orthorhombic GeSiC in Imm2, #44 by HSE06 (remark: doubtful) -> calculated smallest valence-to-conduction band gap at the same k-point 0.349 eV
hexagonal BBr3 in P63/m, #176, 4 GPa by rVV10 -> calculated smallest valence-to-conduction band gap at the same k-point 3.214 eV
monoclinic ZnCd3SSe2Te in Cm, #8, +3% uniaxial strain parallel to [010] by r2SCAN -> calculated smallest valence-to-conduction band gap at the same k-point 1.064 eV
tetragonal Ba3PtO4 in I4/mmm, #139, (001) plane strained biaxially by -1% by DD-r²SCANH -> calculated smallest valence-to-conduction band gap at the same k-point 3.572 eV
chalcopyrite ZnSnP2 in I-42d, #122, (100) plane strained biaxially by +1.6% by HSE06 -> calculated smallest valence-to-conduction band gap at the same k-point 1.470 eV [experiment: unstrained ZnSnP2 (I-42d): band gap 1.67 eV (295 K, band-to-band photoluminescence)]
monoclinic Mo3SSe4Te in Cm, #8, (100) plane strained biaxially by -2.4% by HSE06+D3(BJ) -> calculated smallest valence-to-conduction band gap at the same k-point 1.855 eV
trigonal Pt4ZrS5Se5 in P3m1, #156 by HSE06+D3(BJ) -> calculated smallest valence-to-conduction band gap at the same k-point 1.209 eV
Ba2AlNbO6 in Fm-3m, on the lattice of Ba2AlBiO6 by HSE06 -> calculated smallest valence-to-conduction band gap at the same k-point 4.503 eV
BaBi2O6 in P-31m by r2SCAN -> calculated smallest valence-to-conduction band gap at the same k-point 1.996 eV [experiment: optical gap 1.93 eV (diffuse reflectance)]
rhombohedral In2S2Se in R-3m, #166 by HSE06+D3 -> calculated smallest valence-to-conduction band gap at the same k-point 1.480 eV
orthorhombic Cd2TiSe2S2 in Fmm2, #42, same cell size and shape as Cd2SnSe2S2 by HSE06 -> calculated smallest valence-to-conduction band gap at the same k-point 2.548 eV
BaSrSb2O4Cl2 in Amm2 by HISS+SOC -> calculated smallest valence-to-conduction band gap at the same k-point 4.555 eV
beta-cristobalite-type GeO2 in I-42d, #122, +2.4% uniaxial strain parallel to [001] by PBEsol+D3(BJ) -> calculated smallest valence-to-conduction band gap at the same k-point 4.270 eV [experiment: unstrained GeO2 (rutile, P42/mnm): band gap 4.68 eV (10 K, optical absorption)]
orthorhombic Mg2ZnSTe2 in Imm2, #44 by r2SCAN -> calculated smallest valence-to-conduction band gap at the same k-point 2.132 eV
rhombohedral LaFClI in R3m, #160, biaxially strained by +1.5% in the (0001) plane, cell otherwise fixed by HSE06+D3 -> calculated smallest valence-to-conduction band gap at the same k-point 4.360 eV, strain energy Es 4.504 meV per atom, average of the two in-plane principal stresses (tension taken as positive) 1.737 GPa
trigonal Sr2SCl2 in P-3m1, #164 by PBEsol+D3(BJ) -> calculated smallest valence-to-conduction band gap at the same k-point 3.923 eV
zinc-blende SiGe, under +4.5% shear between [001] and [110] by HSE03 -> calculated smallest valence-to-conduction band gap at the same k-point 1.953 eV
LaSeF in P4/nmm, on the lattice of LaSF by PBEsol+D3 -> calculated smallest valence-to-conduction band gap at the same k-point 1.024 eV [experiment: unstrained LaSeF (P4/nmm): band gap 2.2 eV]
monoclinic YBiO4 in C2/c, #15 by DD-r²SCANH -> calculated smallest valence-to-conduction band gap at the same k-point 2.808 eV
ilmenite-type MgGeO3 in R-3, #148 by WC -> calculated smallest valence-to-conduction band gap at the same k-point 3.609 eV [experiment: MgGeO3 (Pbca): optical gap 5.68 eV (polycrystal, 295 K, diffuse reflectance)]
β-cristobalite SiO2 in I-42d, #122, (110) plane strained biaxially by +1.5% by GW (G₀W₀@PBE) -> calculated smallest valence-to-conduction band gap at the same k-point 8.820 eV [experiment: unstrained SiO2 (P42/mnm): optical gap 8.75 eV (single crystal, 290 K, optical absorption threshold)]
hexagonal La2O3 in P-3m1, #164, -1.5% uniaxial strain parallel to [11-20] by DD-RSH-CAM -> calculated smallest valence-to-conduction band gap at the same k-point 6.634 eV [experiment: La2O3 (C-form, Ia-3): optical gap 5.6 eV (film, onset of strong absorption, UV absorption edge)]
cubic TaRhSn in F-43m, #216 by HSE06 -> calculated smallest valence-to-conduction band gap at the same k-point 2.102 eV
InAlAsP in P2221 by LC-ωPBE+SOC -> calculated smallest valence-to-conduction band gap at the same k-point 6.031 eV
trigonal In2Al4P3Sb3 in P3m1, #156 by HSE06 -> calculated smallest valence-to-conduction band gap at the same k-point 0.312 eV, mh* (harmonic average over directions) 0.207 m0
GaIn2AlN4 in Cmmm, on the lattice of ScIn2AlN4 by HSE06 -> calculated smallest valence-to-conduction band gap at the same k-point 1.442 eV
rhombohedral SrLa2HfO6 in R3, #146 by HSE06 -> calculated smallest valence-to-conduction band gap at the same k-point 6.103 eV
stannite Ag2ZnSnS4, (110) plane strained biaxially by -1% by RS-DDH -> calculated smallest valence-to-conduction band gap at the same k-point 1.412 eV
InTe in R-3m by HSE06+D3(BJ) -> calculated smallest valence-to-conduction band gap at the same k-point 0.938 eV [experiment: InTe (tetragonal TlSe-type, I4/mcm): band gap 0.4 eV (77 K, scanning tunnelling spectroscopy)]
monoclinic Rb5K3S4 in Pm, #6 by HSE06 -> calculated smallest valence-to-conduction band gap at the same k-point 3.094 eV
ScCu3Ga2O6 in P-3m1, on the lattice of ScCu3In2O6 by GW (G₀W₀@PBEsol) -> calculated smallest valence-to-conduction band gap at the same k-point 1.951 eV
monoclinic Rb2SnCd2Te4 in C2/m, #12 by HSE06 -> calculated smallest valence-to-conduction band gap at the same k-point 1.756 eV